Simulation summary

beta-MoSi2 (P6222) by SCAN+rVV10 => computed maximum gap around the Fermi energy 0.251 eV, computed electronic gap between occupied and empty levels 0.251 eV
GaAl4Sb5 (I-4), neutral vacancy on the antimony sublattice (V_Sb) (next to 3 Al and 1 Ga), 30-atom cell, from the pure elements by hybrid DFT (HSE06) (remark: doubtful: it includes the strain energy of another functional's geometry) => defect formation enthalpy ΔHf 4.02 eV
Sc2SbBi (Pbcm), (010) slab, 10.8 Å film by optB88-vdW => work function φ 4.57 eV
beta-tridymite SiO2 by SevenNet-l3i5+D3(BJ) (machine-learned potential) => atomic volume 17.2 Å3/atom [experiment: volume = 15.23 Å³/atom (diffraction)]